Compound  Space group  System  Theory  Remark  Calculated bandgap [eV]  expt.
Sr2Ti2AsSbOF2  I4mm  (100) surface, 4.0 Å film  HISS+SOC  -  0.75  -
ZrTi3V2C6  C2/m  -  r2SCAN+D3(BJ)-ATM+SOC  -  0.00  -
KMnCl3  P4/mbm  -  HSE03  not the ground state  3.67  -
Ag2RhBr6  P-31m  sheet, 1L nanosheet  HSE06+D3(BJ)  -  0.00  -
LaNiAu2  Cmcm  -  vdW-DF-C09  -  0.00  -
K3NbO2Se2  Fmm2  -  DFT-HSE06  -  3.78  -
ordered CdAl0.5In1.5O4  R-3m  -  sX-LDA  -  2.52  -
ordered HfS1.5Se0.5  Pm  sheet, 3 ML  HSE06+D3  -  1.58  -
CaAu2Si2  I4/mmm  (100) surface, 10.8 Å film  PBEsol+D3(BJ)  -  0.00  -
MnBiS2  C2/m  -  DFT-HSE06  -  0.00  -
Ni6Zn2Ge  -  (10-10) film, thickness t ≈ 12 Å (ordered-cell indices), Pt substitution at the outermost Ni sites  DFT-r2SCAN  -  0.00  -
Co3Ga2Ge2  Immm  -  DFT-HSE06  -  0.00  -
Hf8Sn  I4/mmm  -  HISS  -  0.00  -
Co4Cu3  R-3m  (11-20) surface, 4.9 Å film  DFT-r2SCAN  -  0.00  -
RbInPo  Cmcm  (0 0 1)-oriented surface, film 11.0 angstroms in thickness  DFT-HSE06  -  0.88  -
SnSi2Ge6C  Cm  -  DFT-HSE06  -  0.00  -
Ir2B3  P63/mmc  (10-10)-oriented surface, film 10.7 angstroms in thickness  DFT-HSE06  -  0.00  -
SrNiCu2  R3m  (11-20)-oriented surface, film 6.2 angstroms in thickness  DFT-HSE06  -  0.00  -
TiSi2-type RuAl2  -  (0 1 0)-oriented surface, film 12.0 angstroms in thickness  DFT-r2SCAN  -  0.00  bulk RuAl2 (Fddd): band gap = 0.3 eV (polycrystal, 95% dense, Arrhenius fit of resistivity above 500 K)
TaPdTe5  Cmcm  sheet, 2 ML  HSE12  -  0.00  bulk TaPdTe5 (layered orthorhombic, Cmcm): band gap = 0 eV (metallic, no gap)
KLiPdCl6  P312  -  DFT-HSE06  -  2.87  -
ordered In0.75Al0.25As  P3m1  (11-20)-oriented surface, film 6.3 angstroms in thickness  optPBE-vdW  -  1.01  -
ordered GeS0.4Se0.2Te0.4  Cm  (0 1 0)-oriented surface, film 5.9 angstroms in thickness  DFT-r2SCAN  -  0.33  -
ZrTaNi4  F-43m  -  WC  -  0.00  -
Ag2CdSiSSe3  Cm  (010) surface, 4.1 Å film  DFT (LDA)  -  1.73  -
CuClI  P-1  (100) surface, 12.0 Å film  DFT (LDA)  -  0.00  -
Hf2NiCu3Al2  P3m1  (11-20)-oriented surface, film 4.1 angstroms in thickness  DFT-HSE06  -  0.00  -
AlB2  P6/mmm  (11-20)-oriented surface, film 9.0 angstroms in thickness  DFT-HSE06  -  0.00  -
Li3Ba2NbN4  C2/c  (001) surface, 4.8 Å film  HISS+SOC  -  2.22  -
CaRuSn  P4/nmm  (1 0 0)-oriented surface, film 13.5 angstroms in thickness  DFT-PBEsol  -  0.00  -
Mn3Rh  Pm-3m  (111) surface, 4.1 Å film  HISS  -  0.00  -
Mn2ZnC  R-3m  (11-20) surface, 8.4 Å film  DFT-HSE06  -  0.00  -